Task: estimate the GGA-PBEsol result for Ge2BiSbTe4Se (Cm).
Answer: density 6.581 g/cm³, mean distance to the nearest neighbour 2.800 Å, lattice constant a 13.43 Å, lattice constant b 5.940 Å, lattice constant c 9.508 Å and β of the conventional cell 134.9 °

Task: estimate the GGA-PBE result for InAlO3 (Cm).
Answer: density 5.407 g/cm³, mean distance to the nearest neighbour 1.909 Å, lattice constant b 3.178 Å and lattice constant c 5.969 Å

Q: What does r²SCAN give for ZrTiPd2Sn2 (P-4m2)?
A: The density is 7.926 g/cm³, the mean distance to the nearest neighbour is 2.708 Å, the mean distance from Ti to its 4 nearest neighbours is 2.690 Å and the mean distance from Zr to its 4 nearest neighbours is 2.744 Å.

Task: estimate the GGA-PBEsol result for LiSrAl3P4 (P-43m).
Answer: density 2.487 g/cm³, mean distance to the nearest neighbour 2.408 Å, lattice constant a 5.847 Å and mean distance from Al to its 4 nearest neighbours 2.465 Å

Task: estimate the GGA-PBE result for Pd3BiSbSe2 (C2/m).
Answer: density 8.731 g/cm³, mean distance to the nearest neighbour 2.577 Å, lattice constant a 11.97 Å, lattice constant b 8.464 Å, lattice constant c 8.422 Å and β of the conventional cell 133.9 °

Task: estimate the GGA-PBEsol result for InGaSbP (Cm).
Answer: density 5.247 g/cm³, mean distance to the nearest neighbour 2.485 Å, lattice constant a 7.297 Å, lattice constant b 12.64 Å, lattice constant c 6.944 Å and β of the conventional cell 90.01 °

Task: estimate the LDA result for Mg3Al3Cd (Cm).
Answer: density 3.378 g/cm³, mean distance to the nearest neighbour 2.906 Å, lattice constant a 9.644 Å, lattice constant b 2.981 Å, lattice constant c 9.133 Å and β of the conventional cell 94.46 °

Task: estimate the GGA-PBEsol result for Sb3AlGa2P2As4 (Cm).
Answer: density 5.257 g/cm³, mean distance to the nearest neighbour 2.484 Å, lattice constant a 15.25 Å, lattice constant b 3.999 Å, lattice constant c 9.706 Å and β of the conventional cell 107.6 °

Task: estimate the GGA-PBEsol result for LiFe6Si2Ge2 (R3m).
Answer: density 6.866 g/cm³, mean distance to the nearest neighbour 2.401 Å, lattice constant a 4.905 Å, lattice constant c 18.92 Å, mean distance from Ge to its 6 nearest neighbours 2.438 Å and mean distance from Si to its 6 nearest neighbours 2.420 Å

Q: What does GGA-PBEsol give for KRb3Bi8 (P-4m2)?
A: The density is 7.615 g/cm³, the mean distance to the nearest neighbour is 3.489 Å, the lattice constant a is 6.643 Å, the lattice constant c is 9.723 Å, the mean distance from K to its 16 nearest neighbours is 3.973 Å and the mean distance from Rb to its 16 nearest neighbours is 3.988 Å.

Q: What does GGA-PBE give for Pt5Au3 (I4/mmm)?
A: The density is 19.80 g/cm³, the mean distance to the nearest neighbour is 2.834 Å, the lattice constant a is 5.668 Å, the lattice constant c is 8.178 Å, the mean distance from Pt to its 12 nearest neighbours is 2.853 Å and the mean distance from Au to its 12 nearest neighbours is 2.853 Å.

Q: What does GGA-PBE give for Li6CdCl8 (Fm-3m)?
A: The density is 2.547 g/cm³, the mean distance to the nearest neighbour is 2.613 Å, the lattice constant a is 10.45 Å and the mean distance from Li to its 6 nearest neighbours is 2.613 Å.

Q: What does GGA-PBEsol give for Ge3C (P-4m2)?
A: The density is 5.667 g/cm³, the mean distance to the nearest neighbour is 2.160 Å, the mean distance from Ge to its 4 nearest neighbours is 2.274 Å and the mean distance from C to its 4 nearest neighbours is 2.092 Å.

Q: What does GGA-PBEsol give for Mg3ZnSi4O12 (C2)?
A: The density is 3.359 g/cm³, the mean distance to the nearest neighbour is 1.705 Å, the lattice constant a is 10.07 Å, the lattice constant b is 8.822 Å, the lattice constant c is 5.335 Å and the β of the conventional cell is 112.7 °.

Task: estimate the PBE+D3(BJ) result for As2Se2S (C2/m).
Answer: density 5.117 g/cm³, mean distance to the nearest neighbour 2.504 Å, lattice constant a 13.00 Å, lattice constant b 3.681 Å, lattice constant c 9.263 Å and β of the conventional cell 95.69 °

Q: What does r²SCAN give for WS2O (P4/mmm)?
A: The density is 5.267 g/cm³, the mean distance to the nearest neighbour is 2.118 Å, the mean distance from O to its 2 nearest neighbours is 1.892 Å and the mean distance from S to its 2 nearest neighbours is 2.345 Å.

Task: estimate the GGA-PBEsol result for SnSi2GeO8 (P2).
Answer: density 5.703 g/cm³, mean distance to the nearest neighbour 1.796 Å, lattice constant a 4.333 Å, lattice constant b 5.280 Å, lattice constant c 4.780 Å and β of the conventional cell 91.57 °

Task: estimate the GGA-PBE result for InMo7 (Im-3m).
Answer: density 10.00 g/cm³, mean distance to the nearest neighbour 2.768 Å, lattice constant a 6.392 Å, mean distance from Mo to its 8 nearest neighbours 2.768 Å and mean distance from In to its 8 nearest neighbours 2.768 Å

Task: estimate the GGA-PBEsol result for TiSiO4 (I-4).
Answer: density 1.880 g/cm³, mean distance to the nearest neighbour 1.655 Å, mean distance from Si to its 4 nearest neighbours 1.627 Å and mean distance from Ti to its 4 nearest neighbours 1.797 Å

Task: estimate the GGA-PBEsol result for Rb2ZrF6 (P-3m1).
Answer: density 4.056 g/cm³, mean distance to the nearest neighbour 2.203 Å, lattice constant a 6.101 Å, lattice constant c 4.778 Å and mean distance from Rb to its 12 nearest neighbours 3.046 Å
As measured, it has a = 6.16, c = 4.82 Å (diffraction).

Q: What does r²SCAN give for MgCdZn6O8 (Cm)?
A: The density is 5.508 g/cm³, the mean distance to the nearest neighbour is 1.983 Å, the lattice constant a is 10.55 Å, the lattice constant b is 6.580 Å, the lattice constant c is 7.754 Å and the β of the conventional cell is 132.6 °.

Q: What does r²SCAN give for ZrTiCo2Sb2 (P-4m2)?
A: The density is 7.826 g/cm³, the mean distance to the nearest neighbour is 2.575 Å, the mean distance from Ti to its 4 nearest neighbours is 2.557 Å and the mean distance from Zr to its 4 nearest neighbours is 2.611 Å.

Task: estimate the GGA-PBE result for Ta2NbSi9C12 (P31m).
Answer: density 5.123 g/cm³, mean distance to the nearest neighbour 1.926 Å, lattice constant a 5.479 Å, lattice constant c 10.62 Å, mean distance from Ta to its 4 nearest neighbours 2.073 Å and mean distance from Nb to its 4 nearest neighbours 2.089 Å

Q: What does GGA-PBE give for Ta6AuSb (Pm-3)?
A: The density is 15.90 g/cm³, the mean distance to the nearest neighbour is 2.711 Å, the lattice constant a is 5.274 Å, the mean distance from Sb to its 12 nearest neighbours is 2.949 Å and the mean distance from Au to its 12 nearest neighbours is 2.947 Å.